DFT results

Formula, Symmetry, System, Method, Remark, Computed energy band gap [eV], experiment
Ca₃SiS, "P3m1, trigonal", under 2 GPa pressure, HSEsol, -, 1.32, -
Sn4GeS3Te2, R3m, -1% biaxial strain in the (0001) plane, DFT (PBEsol), -, 0.00, -
yttrium(III) fluoride, "P3̄m1, trigonal", under 12 GPa pressure, HSE06@PBE, -, 10.22, -
InOBr, Pmmn, +3% uniaxial strain along [010], PBE+D3(BJ), -, 1.93, -
perovskite-type rubidium niobate, "Amm2, orthorhombic", -, HSE06@PBE, -, 4.02, -
SnZnSSe, "R3m, rhombohedral", -, HSE06@PBE, -, 1.06, -
strontium zirconium trioxide, "P4/mbm, tetragonal", -, HSE06@PBE, -, 5.19, -
Pb₃BPO₃, "P6₃/mmc, hexagonal", -, optB86b-vdW, -, 0.00, -
titanium orthosilicate, "Cmmm, orthorhombic", -, DFT (PBEsol), -, 1.10, -
Ba2ZrPbO6, Fm-3m, "-3% biaxial strain in the (001) plane, other dimensions held", HSE06@PBE, -, 4.32, -
Sn2Si3, C2/m, -, DFT (PBEsol), -, 0.18, -
In₂PBr, "Ima2, orthorhombic", -, DFT (LDA), -, 0.00, -
GaAl₃O₆, "R3, rhombohedral", +6.75% [11̄00]/[112̄0] shear strain, hybrid DFT (HSE06), -, 6.22, "GaAl3O6 (alloy, R-3c): band gap 7.88 eV (film, XPS energy-loss onset)"
Pb2BiTaO6, Amm2, +1.12% shear strain between [001] and [100], DFT (r2SCAN), -, 1.97, -
CuCoOSe, R3m, on the lattice of PdCoOSe, vdW-DF-C09, -, 0.00, -
hafnium zirconate, "P4̄m2, tetragonal", -, r²SCAN+rVV10, -, 4.79, -
SnGe₃Si₂N₈, "Pm, monoclinic", "biaxial ε∥ = +0.8%, (001) plane", DFT (LDA), -, 2.31, -
CaMoS₂Cl, "I4̄m2, tetragonal", -, DFT (r2SCAN), -, 0.00, -
GeSi₄C₅, "P3m1, trigonal", -, DFT (PBE), -, 1.40, -
GaAlN2, P3m1, -0.5% biaxial strain in the (0001) plane, DFT (LDA), -, 3.00, -
Ga₃AlAs₃Sb, "Amm2, orthorhombic", -, DFT (LDA), doubtful: the gap is so narrow that the bands may be crossed or inverted, 0.13, -
RbAlO2, Fd-3m, +1.6% biaxial strain in the (111) plane, PBE+D3, -, 3.26, -
Ga₂TaNbN₄, "P6̄m2, hexagonal", -, TPSS, -, 0.23, -
Sn₂GeSi₇, "Cm, monoclinic", "biaxial ε∥ = -2%, (010) plane", HSE06@PBE, -, 0.81, -
ScInAlN₃, "Imm2, orthorhombic", uniaxially strained by +1.6% along [001], AM05, -, 1.70, -
Ba₃ZrHf₂O₉, "Cmmm, orthorhombic", -, hybrid DFT (HSE06), -, 4.86, -
Ga4Al4P3As5, Pm, -0.8% uniaxial strain along [010], RPBE, -, 1.30, -
ZrSn3S8, R-3m, +1.5% biaxial strain in the (0001) plane, LDA (VWN), -, 0.44, -
lead(II) selenite, -, isolated sheet, DFT (PBE), -, 3.72, -
niobium monohydride, "I4/mmm, tetragonal", "biaxial ε∥ = +0.75%, (001) plane", DFT (PBEsol), -, 0.00, -
SiGe5P8, Pm, -, hybrid DFT (HSE06), -, 0.18, -
Ba2Mn3As2O2, I-4m2, -3% uniaxial strain along [110], DFT (r2SCAN), -, 0.00, -